| crystal | space group | case | functional | remark | IP [eV] | experiment |
|---|---|---|---|---|---|---|
| CaCdF₄ (101) | P4/mmm | 9.5 Å film | revPBE+D3(BJ) | - | 7.9 | - |
| Ir₂SbAsS₂ (001) | P2₁ | 17.7 Å film | PBE | - | 5.0 | - |
| Li₂NbBiO₆ (112̄0) | R3̄ | 7.8 Å film | PBEsol | - | 7.0 | - |
| InAlTe₂ | - | two-dimensional (2D) nanosheet | PBE | doubtful | 5.0 | - |
| Cs₂SnI₆ double perovskite (111) | - | 6.7 Å film | r2SCAN | - | 5.9 | Cs2SnI6 (Fm-3m): ionisation energy = 5.94 eV (powder, 300 K, UPS) |
| wurtzite GaP | P63mc | (10-10) surface, 13.5 Å film | PBE+D3(BJ) | - | 5.2 | GaP (F-43m): ionisation energy = 6 eV (approximate) |
| epsilon-InSe | - | two-dimensional (2D) nanosheet, 3 layers | PBE+D3(BJ) | - | 5.5 | - |
| Bi₂Te₂Se | R3̄m | two-dimensional (2D) nanosheet, 3 layers | rev-vdW-DF2 | - | 5.2 | - |
| BaCd2Sb2 | P-3m1 | (10-11) surface, 7.3 Å film | LDA | - | 3.8 | - |
| SiH | P3̄m1 | two-dimensional (2D) nanosheet, 4 layers | r²SCAN+D3(BJ) | - | 5.3 | - |
| K4ZnP2 | R-3m | (11-20) surface, 8.4 Å film | PBEsol | - | 2.8 | - |
| C | Fd-3m | (111) surface, 10.3 Å film, hydrogen-capped | HSE06@PBE | - | 4.1 | - |